Computed values

PET-OMat-S (machine-learned potential) gives FeMnPd6 in P4/mmm (under biaxial strain of +0.75% in the (001) plane) a volume of 15.0 Å³/atom. PET-OMat-S (machine-learned potential) predicts that CsInO6Ti2 in I-42m (under 4 GPa) has a volume of 12.2 Å³/atom. PET-MAD-S 1.6 (machine-learned potential) gives HgS3Se2Zn4 in Cm (under biaxial strain of -1% in the (0001) plane) a volume of 21.7 Å³/atom. PBE predicts that Li2O6TeZr in R3 (under biaxial strain of -1.6% in the (0001) plane) has a volume of 10.8 Å³/atom. As measured, unstrained Li2O6TeZr (R3) has a volume of 10.70 Å³/atom (diffraction). RPBE gives AlCuNi in F-43m a volume of 14.8 Å³/atom. SevenNet-0+D3(BJ) (machine-learned potential) predicts that Al5As3InP3 in P1 ([100] axis strained uniaxially by +3.6%) has a volume of 22.5 Å³/atom. PBE predicts that ZrMoN2 in P-3m1 (-1.5% biaxial strain in the (0001) plane) has a volume of 10.9 Å³/atom. rVV10 predicts that WMo3 in P2/m (+3% uniaxial strain along [100]) has a volume of 16.4 Å³/atom. Stillinger-Weber (force field) gives CdHgS2 in P-4m2 (under biaxial strain of -0.75% in the (001) plane) a volume of 24.8 Å³/atom. LDA predicts that Ge2Si2TaTi in F222 (under biaxial strain of -1.6% in the (001) plane) has a volume of 14.2 Å³/atom. PET-OMAD-S (machine-learned potential) gives Hf3N5Ti2 in R-3m ([0001] axis strained uniaxially by -2%) a volume of 10.5 Å³/atom. SevenNet-0 (machine-learned potential) gives CaO6PbSnZr in F-43m a volume of 14.2 Å³/atom. WC gives Ni in I4/mmm a volume of 10.4 Å³/atom. In experiments on Ni (Fm-3m), the volume is 10.94 Å³/atom (diffraction). MACE-MPA-0 (machine-learned potential) gives CuGaO2 in R3m a volume of 12.6 Å³/atom. As measured, CuGaO2 (R-3m) has a volume of 11.32 Å³/atom (diffraction). r2SCAN gives cubic diamond (C) ([001] axis strained uniaxially by +1.5%) a volume of 5.7 Å³/atom. As measured, unstrained C (Fd-3m) has a volume of 5.67 Å³/atom (diffraction). PBE predicts that chernovite-(Y) (AsO4Y) has a volume of 13.5 Å³/atom. In experiments on it, the volume is 12.40 Å³/atom (diffraction). MACE-MPA-0 (machine-learned potential) gives wurtzite GaSb a volume of 29.7 Å³/atom. Stillinger-Weber (force field) predicts that HgS2Zn in P3m1 (under biaxial strain of -0.5% in the (10-10) plane) has a volume of 22.2 Å³/atom. LDA gives 21R-CSi in R3m a volume of 10.2 Å³/atom. As measured, CSi (P3m1) has a volume of 10.34 Å³/atom (diffraction). SevenNet-0 (machine-learned potential) predicts that CoNiPt2Si4 in Pm has a volume of 13.7 Å³/atom. SevenNet-0+D3(BJ) (machine-learned potential) gives Bi2MgO6Ti in R-3 (under biaxial strain of +1.5% in the (0001) plane) a volume of 12.6 Å³/atom. PBE+U gives FeGd2In8 in P4/mmm a volume of 24.1 Å³/atom. PBE+D3(BJ) gives InPS2Te2 in C2 a volume of 29.3 Å³/atom. PBE predicts that In2O7Sn2 in Fd-3m has a volume of 12.7 Å³/atom. PBEsol gives AlGa3S6 in R3 a volume of 17.7 Å³/atom. LDA gives FeSe in P4/nmm (remark: doubtful) a volume of 17.1 Å³/atom. As measured, it has a volume of 19.65 Å³/atom (293 K, diffraction). PW91 predicts that rock-salt HfC in Fm-3m (-1% biaxial strain in the (001) plane) has a volume of 12.4 Å³/atom. r2SCAN gives Ag in Fm-3m a volume of 17.4 Å³/atom. Experiment gives Ag (Fm-3m) a volume of 16.87 Å³/atom (diffraction). SevenNet-l3i5+D3(BJ) (machine-learned potential) predicts that AlN3Y2 in Immm has a volume of 12.6 Å³/atom. PBEsol gives N2TaZr in P-3m1 a volume of 11.4 Å³/atom. PBE predicts that ReO3-type O3W has a volume of 14.0 Å³/atom. Experimentally, O3W (P21/c) has a volume of 13.22 Å³/atom (diffraction). MACE-MPA-0 (machine-learned potential) predicts that CNNbZr in P4mm ([001] axis strained uniaxially by -1.5%) has a volume of 11.8 Å³/atom.